Ti₃O₅(OH)₂ (C2/m) / r2SCAN+rVV10 / crystal cohesive energy 5.99 eV atom⁻¹
NbS₂Cl₂ (C2/m) / r2SCAN+D4 / computed min. direct gap 1.67 eV
Y3Fe5O12 (Ia-3d) / PBE0 / bulk elastic modulus 165 GPa; vs measured: bulk modulus = 163.97 GPa (garnet, cubic, 293 K, adiabatic, from single-crystal elastic constants, ultrasonic pulse)
MoF₅ (C2/m) / PBE+D3 (remark: D3 may have made this false) / volume per atom 15.3 A^3/atom; vs measured: volume = 14.65 Å³/atom (diffraction)
trirutile CoSb₂O₆ / vdW-DF2 (remark: in its own antiferromagnetic order) / net magnetic moment μ 0.00 Bohr magnetons per atom
FeGe(OH)6 (P1) / MS2 / ΔHf -1.17 eV atom⁻¹
AgCd2GaS4 (Pmn21) / PBE+D3 / volume per atom 23.2 A^3/atom; vs measured: volume = 23.30 Å³/atom (293 K, diffraction)
NaCl-type GdN / PBE+D3 / cell length a 4.938 Å; vs measured: a = 4.97 Å (fcc)
rock-salt PbTe (Fm-3m), on the r2SCAN+rVV10 structure / LC-ωPBE / computed min. direct gap 4.80 eV; vs measured: smallest direct gap = 0.32 eV (rocksalt, 300 K, direct)
alpha-CsCl (Pm3̄m) / B3LYP / highest phonon frequency as q → 0 including the nonanalytic term 141 cm⁻¹ / longitudinal optical phonon frequency at the Γ point 141 cm⁻¹; vs measured: zone-centre LO phonon = 164 cm⁻¹
BaTe₄O₉ (C2/c) / HSE06 hybrid DFT / cell length a 19.999 Å / unit cell dimension b 4.573 Å / c 23.236 Å / β angle 112.92 °
B2 YMg / HSE06+D3 / volume per atom 26.1 A^3/atom; vs measured: volume = 27.20 Å³/atom (diffraction)
delta-CsPbI3 (Pnma) / AM05 / ΔHf -1.00 eV atom⁻¹; vs measured: formation enthalpy = -538.9 kJ/mol (solution calorimetry in DMSO)
B2 ScPd / HSE06 hybrid DFT / cell length a 3.301 Å; vs measured: a = 3.283 Å (diffraction)
orthorhombic alpha-CuSCN / r2SCANh / volume per atom 16.3 A^3/atom; vs measured: volume = 16.53 Å³/atom (diffraction)
xenotime ErPO₄ / PBE0 (remark: the highest of several in any direction) / longitudinal optical phonon frequency at the Γ point 1209 cm⁻¹
γ-CuI (F4̄3m) / BLYP / bulk elastic modulus 30 GPa; vs measured: bulk modulus = 36.6 GPa (powder, high-pressure neutron diffraction)
Ca₂N (R3̄m) / AM05 / cell length a 3.563 Å / c 19.123 Å; vs measured: a = 3.624, c = 19.1 Å (powder diffraction)
magnetoplumbite (PbFe₁₂O₁₉) / r2SCAN0 / net magnetic moment μ 0.62 Bohr magnetons per atom; vs measured: saturation moment per atom = 0.613 μB (hexaferrite)
Tl₂Hg₃S₄ (C2/c) / rev-vdW-DF2 / cell length a 11.681 Å / unit cell dimension b 6.758 Å / c 13.205 Å / β angle 114.86 °
chalcopyrite CdGeP₂ (I4̄2d) / vdW-DF3-opt2 / cell length a 5.761 Å / c 10.888 Å; vs measured: a = 5.741, c = 10.775 Å
CeB₆ (Pm3̄m) / revPBE+D3 (remark: in its own antiferromagnetic order) / net magnetic moment μ 0.00 Bohr magnetons per atom
PbVO₂(SeO₃)F (Pbca) / optB86b-vdW / ΔHf -1.83 eV atom⁻¹
GdMnO₃ (Pnma) / vdW-DF3-opt2 / cell length a 5.648 Å / unit cell dimension b 7.582 Å / c 5.306 Å; vs measured: a = 5.866, b = 7.431, c = 5.318 Å (diffraction, on the paper's own axes)
KV₂O₄(IO₃)₃ (Ima2), using the r²SCAN-relaxed structure / r2SCANh / computed Eg 2.57 eV
NbFeSb (F4̄3m) / r2SCAN0 / bulk elastic modulus 79 GPa
orthorhombic LaGaO₃ (Pnma) / r2SCANh / ion-clamped dielectric constant 4.41
fluorite-type CoSi2 (Fm-3m) / LAK / volume per atom 12.8 A^3/atom; vs measured: volume = 12.87 Å³/atom (diffraction)
Cs₅P₅Se₁₂ (P4̄) / PBE0 / cell length a 14.294 Å / c 7.691 Å; vs measured: a = 13.968, c = 7.546 Å (292 K, diffraction)
BaAg2SnS4 (I222) / rev-vdW-DF2 / volume per atom 25.0 A^3/atom; vs measured: volume = 24.78 Å³/atom (diffraction)
Ni (Fm3̄m) / r2SCAN0 (remark: in its own antiferromagnetic order) / net magnetic moment μ 0.00 Bohr magnetons per atom; vs measured: saturation moment per atom = 0.6 μB (bulk)
Bi12TiO20 (I23), on the r2SCAN structure / HSE06 hybrid DFT / computed Eg 3.55 eV; vs measured: band gap = 3.1 eV (sillenite, single crystal)